Formula & Space group & Theory & Result & measured \\
\hline
m-zirconia & - & LAK & ΔHf -3.76 eV atom⁻¹ & formation enthalpy = -1100.6 kJ/mol (baddeleyite, 298 K) \\
RTP (rubidium titanyl phosphate) & - & r2SCAN+D4 & calculated minimum direct band gap 3.56 eV & optical gap = 3.22 eV (along c, polarized transmission) \\
cubic europium hexaboride (EuB6) & Pm-3m & r2SCANh & incompressibility 157 GPa & bulk modulus = 141 GPa \\
tetragonal Nd10OSe14 & I41/acd & PBE0 & atomic volume 25.5 Å³/atom & volume = 25.10 Å³/atom (293 K, diffraction) \\